Simulation summary

TaNbWP3 (P3m1), vanadium on the tantalum site, 1 in 4 by DFT-PBEsol (remark: doubtful: it includes the strain energy of another functional's geometry) → substitutional energy 0.32 eV
LiMg4B3N6 (Im-3m) by PET-OMat-S (machine-learned potential) → bulk modulus B0 95 GPa
Pb2ZrTiO6 (P4mm), bismuth on the lead site (site 2 of 2), 1 in 8 by MACE-MPA-0 (machine-learned potential) → substitutional energy 0.54 eV
α-quartz GeO2 by MACE-MPA-0 (machine-learned potential) → formation energy per atom -1.79 eV/atom; vs experiment: formation enthalpy = -550 kJ/mol, or -1.9 eV/atom (298 K, thermochemical tables)
bcc Ta, (110) surface plane, 18.6 Å film by DFT-PBEsol → avg. NN distance rNN 2.801 Å, geometric slab thickness excluding atomic radii 16.05 Å, shortest interatomic distance 2.766 Å
Ta2W2Mo (Cm) by PET-OMat-S (machine-learned potential) → lowest Γ-point phonon frequency excluding acoustic modes (imaginary reported as negative) 115.1 cm^-1
HfPtSi (F-43m), (110) surface plane, 10.8 Å film by DFT-PBE → electron affinity 3.97 eV
ordered Si0.5Ge0.5 (C2/m), (001) surface plane, 13.4 Å film, hydrogen-capped by HSE06@PBE → calculated lowest direct band-gap energy E_dir 1.824 eV
Sn4Si4C5Ge3 (Pm), neutral vacancy on the tin sublattice (site 1 of 4), 32-atom cell, from the pure elements by r2SCAN+D3(BJ) → energy of formation 2.81 eV
InTe (P-6m2), sheet, 1 layer by DFT (LDA) → ionisation energy 5.61 eV
AgZr2 (I4/mmm), (001) surface plane, 12.1 Å film by DFT-PBE → electron work function 3.73 eV
ordered W0.5Mo0.5S2 (Pmma), two-dimensional (2D) nanosheet, 1 layer by PBE0@PBE → calculated lowest direct band-gap energy E_dir 2.999 eV; vs experiment: bulk W0.5Mo0.5S2 (alloy, P63/mmc): smallest direct gap = 1.92 eV (80 K, reflectance)
LaI3 (R-3), sheet, 2 layers by HSE06@PBE → calculated lowest direct band-gap energy E_dir 5.021 eV
perovskite YTiO3 (Pnma) by RPBE → density of states within about 0.4 eV of the Fermi energy 0.370 states/eV per atom, spin polarisation of the electronic states near the Fermi level 84.40 %, maximum spin magnetic moment on a single atom 0.842 μB; vs experiment: ordered moment = 0.77 μB (powder, for Ti, low temperature, neutron diffraction)
Mo2S2SeTe (P3m1), Sb substituting for Se, 1 in 4 by DFT (LDA) (remark: doubtful: it includes the strain energy of another functional's geometry) → substitutional energy 1.63 eV
Sc2InN3, (001) film, about 10 Å thick ({110} on the underlying cubic axes), with Al for the outermost Sc by DFT-PBE (remark: doubtful: the gap is so narrow that the bands may be crossed or inverted) → calculated lowest direct band-gap energy E_dir 0.051 eV
LaCu2Ge2 (I4/mmm), aluminum on the germanium site, 1 in 10 by DFT-PBE → density of states within about 0.4 eV of the Fermi energy 0.310 states/eV per atom
ThAu2Al2 (P4/nmm) by DFT-PBEsol → density of states within about 0.4 eV of the Fermi energy 0.439 states/eV per atom
B2 CoGa, (110) surface plane, 12.2 Å film by DFT-PBE → density of states within about 0.2 eV of the Fermi energy 0.600 states/eV per atom
Li3Al2GaO6 (C2/m), (010) surface plane, 8.5 Å film by DFT-PBEsol → avg. NN distance rNN 1.890 Å, geometric slab thickness excluding atomic radii 7.220 Å, shortest interatomic distance 1.767 Å
SnPtS2Se2 (Pm) by rev-vdW-DF2 → hole effective mass (harmonic mean over directions) 0.342 mₑ
KS (P-62m) by PBE+D2 (remark: doubtful: it includes the strain energy of another functional's geometry) → formation energy per atom -1.08 eV/atom; vs experiment: formation enthalpy = -432.2 kJ/mol for K2S2 (298 K)
TaNbO5 (Pm), hafnium on the tantalum site, 1 in 4 by DFT-PBE (remark: doubtful: it includes the strain energy of another functional's geometry) → substitutional energy 0.57 eV
In2AlSb3 (P3m1), (11-20) surface plane, 4.5 Å film by DFT-PBEsol → electron affinity 3.76 eV